Simulation summary

At the DFT-r2SCAN level, monoclinic Y8Fe2As9 (C2/m, No. 12) shows a magnetization M of 0.00 μ_B/atom.
According to r2SCAN+rVV10, orthorhombic LiCu3Se3 (Pmmn, No. 59) has a V/N of 18.6 Å³/atom.
At the DFT-r2SCAN level, monoclinic SO3I2Cl (C2/m, No. 12) shows a r2SCAN-calculated ε_inf of 4.65.
According to r2SCAN+rVV10, cubic tripotassium antimonide has a magnetization M of 0.00 μ_B/atom.
According to DFT-r2SCAN, Ba2Au (Fm-3m) has a ΔHf of -0.52 eV per atom.
At the DFT-HSE06 level, rhombohedral Cu3TeS3Cl (R3m, No. 160) shows a calculated minimum vertical gap between the valence and conduction bands of 1.96 eV.
According to DFT-r2SCAN, orthorhombic Rb2Au3 (Immm, No. 71) has a mass per unit volume of 8.68 g/cm^3, a signed distance to the hull of all other phases (positive above) of -35 meV atom⁻¹, a cohesive energy (E_coh) of 2.69 eV per atom and a DOS at EF of 0.19 per eV per atom.
According to HSE06+D3, hexagonal ZrOSe (P-6m2, No. 187) has a calculated energy band gap of 0.66 eV.
At the DFT-r2SCAN level, hexagonal Co2NiGe2 (P-6m2, No. 187) shows a calculated energy band gap of 0.00 eV.
According to DFT-r2SCAN, orthorhombic Co2Sn (Cmcm, No. 63) has a V/N of 14.4 Å³/atom. Experimentally, Co2Sn (P63/mmc) has a volume of 12.62 Å³/atom (diffraction).
At the DFT-PBE level, half-Heusler MgNiBi (F-43m, No. 216) shows a V/N of 20.6 Å³/atom.
At the DFT-r2SCAN level, tetragonal Na15Y3Cu2 (P4/mmm, No. 123) shows a V/N of 33.1 Å³/atom.
According to DFT-PBE, tetragonal Cs5GdTe4 (P-4m2, No. 115) has a magnetization M of 0.70 μ_B/atom.
At the DFT-PBE level, hexagonal Zr3Fe3Ga2Si (P-62m, No. 189) shows a V/N of 15.6 Å³/atom.
According to DFT-r2SCAN, KLiZnTe2 (I-4m2) has a V/N of 28.7 Å³/atom.
At the r2SCAN+rVV10 level, monoclinic K2SbAs3Te2 (P21/m, No. 11) (remark: the crystal is unstable) shows an energy released on O2 uptake of 5.15 eV per molecule.
According to r2SCAN+U fit to orders, mean field, Ni2Mn3O8 (C2/m) (transition: Curie) has a Curie temperature TC in the mean-field approximation (energy-mapping method) of 261 K.
According to r2SCAN+rVV10, monoclinic Cs2SiS3 (C2/m, No. 12) has a V/N of 32.5 Å³/atom.
At the DFT-PBE level, hexagonal La2CuPO2 (P63/mmc, No. 194) shows a calculated energy band gap of 0.52 eV.
According to a learned potential, on a structure that the potential relaxed and DFT didn't, cubic Cu3Cr4O12 (Im-3, No. 204) has a V_MLIP (MLIP-relaxed geometry, not DFT-relaxed) of 9.50 Å³/atom, a MLIP formation energy (MLIP-relaxed structure, no DFT relaxation) of -1.462 eV per atom and a MLIP energy above competing phases (MLIP-relaxed structure, no DFT relaxation) of 72 meV atom⁻¹.
At the DFT-r2SCAN level, KLiMgTe2 (P3m1) shows a ΔHf of -1.22 eV per atom.
At the DFT-r2SCAN level, rhombohedral Ba2BiUO6 (R-3, No. 148) shows a highest magnetic moment on any atom of 0.90 μB, a net magnetization of 0.00 T and an energetic preference for ferromagnetism over the lowest-lying alternative ordering of -2 meV per magnetic atom.
At the DFT-r2SCAN level, rhombohedral calcium magnesium dioxide (R-3m, No. 166) shows a bulk modulus K of 136 GPa.
According to DFT-r2SCAN, cubic Gd4Pt3Tl4 (P-43m, No. 215) has a magnetization M of 2.90 μ_B/atom.
According to DFT-r2SCAN, hexagonal GdMgPt (P-62m, No. 189) has a magnetization M of 2.52 μ_B/atom. Experimentally, it has a saturation moment per atom of 2.407 μB (saturation magnetization).
At the DFT-r2SCAN level, orthorhombic YMnIr (Imma, No. 74) shows a V/N of 17.9 Å³/atom.
At the r2SCAN+rVV10 level, tetragonal Au12S5Br2 (I-42m, No. 121) shows a V/N of 24.3 Å³/atom.
At the DFT-PBE level, rhombohedral Pa3UN6 (R3, No. 146) shows a calculated energy band gap of 0.00 eV.
At the r2SCAN+U level, monoclinic Na5Co3Mn2O10 (C2/m, No. 12) shows a ΔHf of -1.72 eV per atom.
According to DFT-r2SCAN, tetragonal WMn2B2 (P4/m, No. 83) has a highest magnetic moment on any atom of 2.64 μB, a net magnetization of 0.98 T, an unsigned degree of spin polarisation at EF of 3 % and an energetic preference for ferromagnetism over the lowest-lying alternative ordering of 9 meV per magnetic atom.
At the r2SCAN+U level, Sr4FeO5 (Pmmm) shows a magnetization M of 0.00 μ_B/atom.
At the r2SCAN+rVV10 level, monoclinic Na2RuNbO6 (P21/c, No. 14) shows a V/N of 11.2 Å³/atom.